Calculated properties

Pt3IrGe2Si2 in Pm, +3% biaxial strain in the (010) plane
functional: SCAN
density of states within about 0.2 eV of the Fermi level: 0.239 states/eV per atom

CdAl2HfO6 in P-3m1, +3% biaxial strain in the (0001) plane, other dimensions held
functional: HSE06@PBE
computed smallest direct gap: 3.285 eV

zinc-blende InP in F-43m, -1% uniaxial strain along [110]
functional: PBE
lowest optical phonon at the zone centre (negative if imaginary): 283.4 cm⁻¹

tetragonal TaCoNiAl in No. 99
functional: PBE
computed band gap: 0.00 eV

monoclinic BaAl2ZrO6 in No. 11
functional: PBE
hole mass (harmonic mean over directions): 1.475 m_e

CoNi2Si6 in I4/mmm
functional: GFN1-xTB (tight binding)
volume: 14.5 Å³ per atom

InGaAl2S5O in P1, +1.5% biaxial strain in the (001) plane
functional: SevenNet-l3i5 (machine-learned potential)
volume: 20.0 Å³ per atom

BaSrTi2O6 in I4mm
functional: PBEsol
remark: doubtful
hole mass (harmonic mean over directions): 1.242 m_e

Pt4SSe4Te3 in Pm, +1.2% shear strain between [010] and [001]
functional: PBE+D3(BJ)
energy relative to the unstrained cell: 0.410 meV/atom
shear stress: 0.518 GPa

monoclinic AlSbP2Br2 in No. 10, external pressure of 2 GPa
functional: PBEsol
volume: 22.3 Å³ per atom

cubic Sr3GeSe4 in No. 221
functional: PET-MAD-S 1.6 (machine-learned potential)
bulk modulus: 48 GPa

ScGaN2 in C2/m
functional: PBEsol
computed band gap: 0.87 eV

L11 NiCu in R-3m, -3.6% biaxial strain in the (0001) plane, other dimensions held
functional: PBEsol
remark: doubtful
largest spin moment on one atom: 0.000 μB

3R-MoS2
functional: optB88-vdW
volume: 18.4 Å³ per atom
measured: volume 17.68 Å³/atom (diffraction)

rhombohedral Al5BN6 in No. 146, [0001] axis strained uniaxially by -1.2%
functional: PBEsol
lattice constant a: 5.258 Å
lattice constant c: 14.35 Å
density: 3.333 g/cm³
mean distance to the nearest neighbour: 1.756 Å
shortest distance from B to its first shell of neighbours: 1.632 Å
longest distance from B to its first shell of neighbours: 1.641 Å

hexagonal ReB2 in P63/mmc, -2% uniaxial strain along [1-100]
functional: PBEsol
lowest optical phonon at the zone centre (negative if imaginary): 152.1 cm⁻¹

rhombohedral GeS in No. 160, (0001) in-plane biaxial strain of -1.5%
functional: PBEsol
lowest optical phonon at the zone centre (negative if imaginary): 114.0 cm⁻¹

trigonal GaAl2Sb3 in No. 156
functional: PBEsol
elastic constant C33: 103.4 GPa
elastic constant C44: 26.15 GPa

rhombohedral AgLiTaNbO6 in No. 146
functional: MACE-MPA-0 (machine-learned potential)
lowest optical phonon at the zone centre (negative if imaginary): 66.94 cm⁻¹

layered hexagonal AlN, [0001] axis strained uniaxially by +2.4%
functional: B3LYP
computed band gap: 4.98 eV
measured: unstrained AlN (hexagonal): band gap 6.2 eV (300 K, direct)

tetragonal Hf2MnCo in No. 107
functional: r2SCAN
remark: doubtful: it includes the strain energy of another functional's geometry
energy relative to the P4/mmm order with 33% unlike pairs: 5.230 meV/atom

trigonal Mo7Ir3 in No. 156
functional: PBE
formation energy: 0.04 eV per atom

cubic TaGe in No. 216
functional: PBE
density of states within about 0.2 eV of the Fermi level: 0.857 states/eV per atom
mean Fermi velocity: 3.645 10⁵ m/s
elastic constant C11: 97.75 GPa
elastic constant C12: 84.59 GPa
elastic constant C44: -11.59 GPa

cubic NaLaZr2O6 in No. 225
functional: rSCAN
volume: 13.9 Å³ per atom

tetragonal Li2LuCl5 in No. 87, [110] axis strained uniaxially by -0.75%
functional: LDA
volume: 21.2 Å³ per atom

LaAuSn in P63mc
functional: PBEsol
formation energy: -0.90 eV per atom

orthorhombic Nb2MoReS8 in No. 25, +1.6% [100] uniaxial strain, lateral dimensions fixed
functional: PBE+D3(BJ)
computed band gap: 0.00 eV

CuGaBTe4 in I-4
functional: PBE
volume: 26.6 Å³ per atom

SnGe3 in P-6m2
functional: PET-OMat-S (machine-learned potential)
volume: 27.0 Å³ per atom

orthorhombic MgZnSiO4 in No. 24, under +4.5% shear between [010] and [100]
functional: PBEsol+D3
remark: doubtful
hole mass (harmonic mean over directions): 3.140 m_e

moissanite-6H (SiC), (0001) in-plane biaxial strain of +1.6%
functional: PBEsol
electron effective mass: 0.45 electron masses
measured: unstrained SiC (6H, P63mc): electron mass 0.69 m_e

tetragonal YTaO4 in No. 115
functional: r²SCAN0
computed band gap: 5.00 eV
measured: YTaO4 (phase not stated): optical gap 5.2 eV (luminescence excitation spectrum)